{"formula": "platinum monosilicide", "sg": "Fm-3m", "xc": "PBEsol", "mass density [g/cm³]": 11.87, "mean nearest-neighbour distance [Å]": 2.500, "lattice parameter a [Å]": 4.999, "shortest interatomic distance involving Pt [Å]": 2.500, "expt.": "PtSi (Pnma): density 12.4 g/cm³ (300 K)"}
{"formula": "zinc monoselenide", "case": "-4.5% biaxial strain in the (001) plane", "xc": "PBE", "mass density [g/cm³]": 5.302, "mean nearest-neighbour distance [Å]": 2.454, "minimum first-shell distance around Se [Å]": 2.454, "longest Se–neighbour distance in the first coordination sphere [Å]": 2.454, "strain perpendicular to the (001) plane [%]": 5.014, "expt.": "unstrained ZnSe (F-43m): density 5.263 g/cm³"}
{"formula": "sodium zinc orthosilicate", "sg": "C222_1", "xc": "PBEsol", "mass density [g/cm³]": 3.303, "mean nearest-neighbour distance [Å]": 1.841, "lattice parameter a [Å]": 7.563, "cell length b [Å]": 7.623, "lattice constant c [Å]": 7.096, "average distance from the Si site to its 4 nearest neighbors [Å]": 1.648, "expt.": "Na2ZnSiO4 (Pc): density 3.4 g/cm³ (single crystal)"}
{"formula": "Co-Au-Cu-In compound CoAuCuIn", "sg": "F-43m", "case": "-1.2% biaxial strain in the (110) plane", "xc": "LDA", "mass density [g/cm³]": 13.10, "mean nearest-neighbour distance [Å]": 2.593, "minimum first-shell distance around In [Å]": 2.591, "longest In–neighbour distance in the first coordination sphere [Å]": 2.639}
{"formula": "simple cubic elemental bismuth", "sg": "Pm-3m", "xc": "PBE", "mass density [g/cm³]": 9.876, "mean nearest-neighbour distance [Å]": 3.275, "lattice parameter a [Å]": 3.275, "average distance from the Bi site to its 6 nearest neighbors [Å]": 3.275, "expt.": "Bi (phase not stated): density 9.8 g/cm³ (solid phase)"}
{"formula": "yttrium scandium gallium nitride (Y3Sc2GaN6)", "sg": "P3m1", "xc": "PBE", "mass density [g/cm³]": 5.518, "mean nearest-neighbour distance [Å]": 2.320, "lattice parameter a [Å]": 3.328, "lattice constant c [Å]": 16.01, "average distance from the Ga site to its 6 nearest neighbors [Å]": 2.251}
{"formula": "CSn3O8", "sg": "R3m", "xc": "PBEsol", "mass density [g/cm³]": 3.038, "mean nearest-neighbour distance [Å]": 1.676, "lattice parameter a [Å]": 5.753, "lattice constant c [Å]": 28.39, "average distance from the Sn site to its 4 nearest neighbors [Å]": 1.921}
{"formula": "spinel Ni3O4", "case": "+3% biaxial strain in the (001) plane", "xc": "PBEsol", "mass density [g/cm³]": 6.110, "mean nearest-neighbour distance [Å]": 1.898, "minimum first-shell distance around O [Å]": 1.895, "longest O–neighbour distance in the first coordination sphere [Å]": 1.949, "strain perpendicular to the (001) plane [%]": -4.217}
{"formula": "gallium aluminum nitride (GaAl3N4)", "sg": "Cm", "case": "Cm order", "xc": "r²SCAN", "mass density [g/cm³]": 4.029, "mean nearest-neighbour distance [Å]": 1.894}
{"formula": "GST-124", "sg": "I-4m2", "xc": "PBE", "mass density [g/cm³]": 6.093, "mean nearest-neighbour distance [Å]": 3.020, "lattice parameter a [Å]": 6.101, "lattice constant c [Å]": 12.10, "average distance from the Sb site to its 6 nearest neighbors [Å]": 3.057, "expt.": "GeSb2Te4 (stable, layered, R-3m): density 6.467 g/cm³ (calculated from lattice parameters)"}
{"formula": "Li-Ag-Sn compound Li2AgSn", "sg": "Fm-3m", "xc": "PBE", "mass density [g/cm³]": 5.710, "mean nearest-neighbour distance [Å]": 2.832, "lattice parameter a [Å]": 6.540, "average distance from the Li site to its 8 nearest neighbors [Å]": 2.832, "expt.": "a = 6.565 Å (diffraction)"}
{"formula": "GaY2BN4", "sg": "Cm", "xc": "PBE", "mass density [g/cm³]": 3.977, "mean nearest-neighbour distance [Å]": 1.753, "lattice parameter a [Å]": 12.35, "cell length b [Å]": 3.665, "lattice constant c [Å]": 6.859, "conventional unit cell angle β [deg]": 122.2}
{"formula": "pyrochlore lead pyrotantalate", "xc": "PBEsol", "mass density [g/cm³]": 9.652, "mean nearest-neighbour distance [Å]": 2.085, "lattice parameter a [Å]": 10.69, "average distance from the Pb site to its 2 nearest neighbors [Å]": 2.315}
{"formula": "boron monophosphide", "sg": "R3m", "xc": "r²SCAN+rVV10", "mass density [g/cm³]": 2.109, "mean nearest-neighbour distance [Å]": 1.849, "lattice parameter a [Å]": 3.202, "lattice constant c [Å]": 11.12, "average distance from the P site to its 3 nearest neighbors [Å]": 1.849, "expt.": "BP (sphalerite, F-43m): density 2.97 g/cm³ (theoretical (X-ray) density)"}
{"formula": "Cu4NH", "sg": "P-43m", "case": "-1.2% biaxial strain in the (001) plane", "xc": "PBEsol", "mass density [g/cm³]": 7.043, "mean nearest-neighbour distance [Å]": 1.655, "minimum first-shell distance around N [Å]": 1.837, "longest N–neighbour distance in the first coordination sphere [Å]": 1.837, "strain perpendicular to the (001) plane [%]": 2.185}
{"formula": "LaTiNS2", "sg": "I2_12_12_1", "xc": "PBEsol", "mass density [g/cm³]": 5.032, "mean nearest-neighbour distance [Å]": 2.306, "lattice parameter a [Å]": 6.086, "cell length b [Å]": 6.163, "lattice constant c [Å]": 9.321, "average distance from the S site to its 2 nearest neighbors [Å]": 2.473}
{"formula": "RbFeTe2", "sg": "C2/c", "xc": "PBE", "mass density [g/cm³]": 4.538, "mean nearest-neighbour distance [Å]": 2.847, "lattice parameter a [Å]": 8.046, "cell length b [Å]": 13.01, "lattice constant c [Å]": 5.982, "conventional unit cell angle β [deg]": 112.0}
{"formula": "GeCO4", "sg": "P4/nbm", "xc": "PBE", "mass density [g/cm³]": 5.080, "mean nearest-neighbour distance [Å]": 1.543, "lattice parameter a [Å]": 4.959, "lattice constant c [Å]": 3.952, "average distance from the Ge site to its 8 nearest neighbors [Å]": 2.159}
{"formula": "Y-Pt-Bi compound Y5Pt2Bi", "sg": "I4/mcm", "xc": "PBEsol", "mass density [g/cm³]": 8.550, "mean nearest-neighbour distance [Å]": 2.975, "lattice parameter a [Å]": 7.736, "lattice constant c [Å]": 13.55, "average distance from the Pt site to its 9 nearest neighbors [Å]": 2.954}
{"formula": "SiGe5P8", "sg": "Pm", "xc": "PBE", "mass density [g/cm³]": 3.256, "mean nearest-neighbour distance [Å]": 2.329, "lattice parameter a [Å]": 9.881, "cell length b [Å]": 3.801, "lattice constant c [Å]": 9.948, "conventional unit cell angle β [deg]": 119.3}
{"formula": "TaMo3S4Se4", "sg": "P3m1", "xc": "PBE+D3(BJ)", "mass density [g/cm³]": 6.697, "mean nearest-neighbour distance [Å]": 2.470, "lattice parameter a [Å]": 3.250, "lattice constant c [Å]": 24.74, "average distance from the Mo site to its 6 nearest neighbors [Å]": 2.472}
{"formula": "Fe-Ir-Ni compound Fe2IrNi", "sg": "P2/m", "xc": "PBEsol", "remark": "not the ground state", "mass density [g/cm³]": 12.76, "mean nearest-neighbour distance [Å]": 2.538, "lattice parameter a [Å]": 4.362, "cell length b [Å]": 2.597, "lattice constant c [Å]": 4.396, "conventional unit cell angle β [deg]": 108.6}
{"formula": "delta′-NbN", "sg": "P63/mmc", "xc": "PBE", "mass density [g/cm³]": 8.272, "mean nearest-neighbour distance [Å]": 2.215, "lattice parameter a [Å]": 2.983, "lattice constant c [Å]": 5.570, "shortest interatomic distance involving Nb [Å]": 2.215, "expt.": "a = 2.965, c = 5.535 Å (δ', hexagonal); NbN (fcc, Fm-3m): density 8.4 g/cm³ (298 K)"}
{"formula": "CdBeSSe", "sg": "Cm", "xc": "PBE", "mass density [g/cm³]": 4.532, "mean nearest-neighbour distance [Å]": 2.264, "lattice parameter a [Å]": 14.72, "cell length b [Å]": 3.843, "lattice constant c [Å]": 9.351, "conventional unit cell angle β [deg]": 105.0}
{"formula": "α-PbO2-type SnO2", "sg": "Pbcn", "xc": "PBEsol", "mass density [g/cm³]": 6.970, "mean nearest-neighbour distance [Å]": 2.043, "lattice parameter a [Å]": 4.748, "cell length b [Å]": 5.757, "lattice constant c [Å]": 5.254, "average distance from the Sn site to its 7 nearest neighbors [Å]": 2.245, "expt.": "a = 4.714, b = 5.727, c = 5.214 Å (powder, X-ray diffraction, on the paper's own axes); SnO2 (tetragonal, P42/mnm): density 6.9 g/cm³"}
{"formula": "Ga2InN3", "sg": "P-3m1", "xc": "PBE", "mass density [g/cm³]": 7.560, "mean nearest-neighbour distance [Å]": 2.187, "lattice parameter a [Å]": 3.126, "lattice constant c [Å]": 7.692, "average distance from the Ga site to its 6 nearest neighbors [Å]": 2.169}
{"formula": "paraelectric lithium metatantalate", "xc": "PBE", "mass density [g/cm³]": 7.199, "mean nearest-neighbour distance [Å]": 1.987, "lattice parameter a [Å]": 5.224, "lattice constant c [Å]": 13.81, "average distance from the Ta site to its 6 nearest neighbors [Å]": 1.998, "expt.": "a = 5.22, c = 13.763 Å (trigonal); LiTaO3 (R3c): density 7450 kg/m³ (single crystal, trigonal 3m)"}
{"formula": "rock-salt caesium fluoride", "sg": "Fm-3m", "xc": "PBEsol", "mass density [g/cm³]": 4.772, "mean nearest-neighbour distance [Å]": 2.979, "lattice parameter a [Å]": 5.957, "average distance from the F site to its 6 nearest neighbors [Å]": 2.979, "expt.": "density 4.64 g/cm³ (single crystal), a = 6 Å (rock-salt)"}
{"formula": "plumbous oxide", "sg": "Fm-3m", "xc": "LDA", "mass density [g/cm³]": 11.05, "mean nearest-neighbour distance [Å]": 2.560, "lattice parameter a [Å]": 5.120, "average distance from the Pb site to its 6 nearest neighbors [Å]": 2.560, "expt.": "PbO (phase not stated): density 9.13 g/cm³"}
{"formula": "lead cadmium sulfide (PbCdS2)", "sg": "Cm", "xc": "rev-vdW-DF2", "mass density [g/cm³]": 6.684, "mean nearest-neighbour distance [Å]": 2.689, "lattice parameter a [Å]": 11.76, "cell length b [Å]": 3.932, "lattice constant c [Å]": 4.126, "conventional unit cell angle β [deg]": 90.11}
{"formula": "Zr3AlC2 MAX phase", "xc": "PBE", "mass density [g/cm³]": 5.603, "mean nearest-neighbour distance [Å]": 2.417, "lattice parameter a [Å]": 3.338, "lattice constant c [Å]": 19.95, "first-shell ⟨d⟩ at the Zr site [Å]": 2.326, "expt.": "density 5.77 g/cm³ (theoretical density from lattice parameters), a = 3.333, c = 19.951 Å (XRD)"}
{"formula": "indium aluminum nitride (InAlN2)", "sg": "Pna2_1", "xc": "PBE", "mass density [g/cm³]": 5.402, "mean nearest-neighbour distance [Å]": 1.972, "lattice parameter a [Å]": 5.763, "cell length b [Å]": 6.695, "lattice constant c [Å]": 5.411, "shortest interatomic distance involving In [Å]": 2.165}